Simulation summary

compound & space group & case & functional & remark & result & observed \\
\hline
cubic Ti(110) slab & Fm$\bar{3}$m, #225 & film 5.7 angstroms in thickness & DFT-PBE & doubtful: it includes the strain energy of another functional's geometry & surface formation energy 1.90 J/m2 & Ti (phase not stated): mean surface energy 1.7 J/m² (high temperature, printed temperature unit doubtful) \\
rhombohedral RbO$_3$Cl & R3m, #160 & Sr-on-Rb substitution, 14.3% Sr-doped & DFT-PBE & - & a-axis lattice constant 5.940 Å; unit-cell edge length c 9.281 Å; ⟨d$_{NN}$⟩ (dopant site, 9-fold coordination) 2.765 Å; relative change in mean atomic volume -3.469 % & - \\
C54 TiSi$_2$ & Fddd, #70 & - & CHGNet 0.3.0 (machine-learned potential) & - & atomic volume 14.2 Å^3/atom & volume 14.14 Å³/atom (diffraction) \\
hexagonal HfCoGa & P$\bar{6}$2m, #189 & - & revPBE & - & electronic DOS in a window of about ±0.4 eV centered on the Fermi energy 0.667 states/eV per atom & - \\
brookite TiO2 & Pbca & (010) surface, 4.6 Å film & DFT-PBE & - & ionisation energy 8.08 eV & TiO2 (anatase, I41/amd): ionisation energy 7.3 eV (valence band maximum relative to vacuum) \\
MgCd2Zn2Te5 & Imm2 & - & SevenNet-l3i5 (machine-learned potential) & without LO-TO splitting & top zone-centre optical mode 247 cm-1 & - \\
monoclinic InGaPSb & Cm, #8 & - & PET-MAD-S 1.6 (machine-learned potential) & - & highest phonon frequency at q = 0 for the cell used in the calculation 316.4 cm-1 & - \\
hexagonal WMoS$_2$Se$_2$ & P$\bar{6}$m2, #187 & Sb-on-Se substitution, site fraction 1/8 & rev-vdW-DF2 & doubtful: the moment doesn't fit the electron count, so bands are partly filled on this k-mesh & net spin magnetic moment per cell 0.745 Bohr magnetons; largest single-site spin moment (m$_{max}$) 0.077 Bohr magnetons & - \\